Calculated properties

At the PBE0 level, zinc-blende BN (biaxially strained by -0.5% in the (001) plane) shows a computed E_g (direct) of 11.30 eV. In the lab, BN (hexagonal (layered), P63/mmc) shows a smallest direct gap of 6.42 eV (film, 300 K, photocurrent excitation spectroscopy). At the GW (G0W0 from PBE) level, trigonal ordered In0.5Al0.5P (P3m1) shows a computed E_g (direct) of 2.421 eV. Experimentally, In0.5Al0.5P (zincblende random alloy, F-43m) has a smallest direct gap of 2.6 eV (film, low-temperature optical absorption). According to GW (G0W0 from PBE), rock-salt CaTe has a computed E_g (direct) of 3.969 eV. At the PBE0@PBE level, tetragonal ordered Sn0.125Si0.875 (I-42m) (in the GeSi7 lattice) shows a computed E_g (direct) of 1.664 eV. According to GW (G0W0 from PBE), rock-salt RbBr (Fm-3m) has a computed E_g (direct) of 6.935 eV. Experiment gives it a band gap of 7.4 eV (rocksalt). According to SCAN, antifluorite K2PtCl6 has a computed E_g (direct) of 2.110 eV. At the GW (G0W0 from PBE) level, cubic HfPtSi (F-43m) (biaxially strained by +2.4% in the (001) plane) shows a computed E_g (direct) of 2.221 eV. At the vdW-DF-cx level, 3C-SiC (F-43m) (under uniaxial strain of +4.5% in the [111] direction) shows a computed E_g (direct) of 4.142 eV. When unstrained SiC (cubic, F-43m) is measured, the smallest direct gap is 6.0 eV (300 K). According to r2SCANh, rhombohedral HfSiC2 (R3m) has a computed E_g (direct) of 2.110 eV. According to GW (G0W0 from PBE), NaCl-type SrS (under uniaxial strain of -0.5% in the [001] direction) has a computed E_g (direct) of 4.379 eV. As measured, unstrained SrS (NaCl structure, Fm-3m) has a smallest direct gap of 4.83 eV (2 K, at X). At the PBE0@PBE level, InAl2N3 (P-3m1) shows a computed E_g (direct) of 4.870 eV. At the rSCAN level, rhombohedral ordered Mg0.5Zn0.5O (R-3m) shows a computed E_g (direct) of 3.701 eV. As measured, Mg0.5Zn0.5O (alloy, P63mc) has a band gap of 4.5 eV (film). At the GFN1-xTB (tight binding) level, 2H-Si0.5Ge0.5 (biaxially strained by -2.4% in the (0001) plane) shows a computed E_g (direct) of 1.422 eV. According to PBE+D3(BJ), MgCdS2 (P3m1) (+3% uniaxial strain along [0001], other dimensions held) has a computed E_g (direct) of 1.860 eV. According to PBE, B4 ZnO has a computed E_g (direct) of 0.790 eV. Experiment gives it a band gap of 3.37 eV (powder, 10 K, photoluminescence). At the HSE06 level, antifluorite Li2O (+2% (001) biaxial strain, out-of-plane dimension fixed) shows a computed E_g (direct) of 6.773 eV. According to B3PW91, NaCl-type BaSe (2 GPa) has a computed E_g (direct) of 3.378 eV. Measurements on BaSe (NaCl type, Fm-3m) at ambient pressure find a smallest direct gap of 3.66 eV (single crystal, 2 K, direct gap at X point). At the HSE06 level, zinc-blende AlP (F-43m) (+1% biaxial strain in the (001) plane) shows a computed E_g (direct) of 4.040 eV. Measurements on unstrained AlP (cubic, F-43m) find a smallest direct gap of 3.6 eV (4.2 K, at Γ point). According to GFN1-xTB (tight binding), lonsdaleite Si has a computed E_g (direct) of 0.864 eV. In the lab, Si (Fd-3m) shows a smallest direct gap of 3.48 eV. At the GW (G0W0 from PBE) level, trigonal Al2GaN3 (P-3m1) shows a computed E_g (direct) of 5.463 eV. When Al2GaN3 (alloy, P63mc) is measured, the band gap is 4.87 eV (film, optical transmittance and reflectance). According to r²SCAN, tetragonal ordered Sc0.5In0.5N (P-4m2) has a computed E_g (direct) of 2.345 eV. At the LDA level, cubic BAs (F-43m) (biaxially strained by -1.5% in the (001) plane) shows a computed E_g (direct) of 3.301 eV. When unstrained BAs (F-43m) is measured, the smallest direct gap is 4.12 eV (298 K, ellipsometry). According to WC, trigonal In2AlN3 (P-3m1) ([0001]–[11-20] shear strain: +1.5%) has a computed E_g (direct) of 1.203 eV. According to r²SCAN, rhombohedral CsICl2 (R-3m) has a computed E_g (direct) of 2.807 eV.